First-principles data

compound & symmetry & functional & remark & enthalpy of formation [eV/atom] & observed \\
\hline
HfTi2TaNb2N6 & Pmm2 & DFT-PBE & - & -1.3 & - \\
GeC$_{7}$ & #215 & DFT-PBE & - & 0.7 & - \\
D024 HfPd3 & P63/mmc & DFT-PBEsol & - & -0.9 & formation enthalpy = -354 kJ/mol \\
Mo$_{2}$Ti$_{2}$CN & #119 & DFT-PBEsol & - & -0.7 & - \\
beta-Ga$_{2}$O$_{3}$ & #12 & DFT-PBEsol & - & -1.9 & formation enthalpy = -1089.1 kJ/mol (monoclinic, 298 K) \\
TaRu2Al & P4/mmm & MACE-MPA-0 (machine-learned potential) & - & -0.7 & - \\
ordered TiSi$_{0.5}$Ge$_{0.5}$ & #11 & DFT-PBEsol & - & -0.8 & - \\
TaNbN2 & Pmm2 & DFT-PBE & - & -1.1 & - \\
PdFeV$_{2}$ & #123 & DFT-PBEsol & doubtful: it includes the strain energy of another functional's geometry & -0.2 & - \\
Sn$_{2}$CuAg$_{2}$Pd$_{3}$ & #25 & PET-OMAD-S (machine-learned potential) & - & -0.3 & - \\
L12 Cu$_{3}$Pd & #221 & WC & doubtful: it includes the strain energy of another functional's geometry & -0.1 & - \\
SnGeSSe3 & Cm & r2SCAN+D3(BJ) & doubtful: it includes the strain energy of another functional's geometry & -0.3 & - \\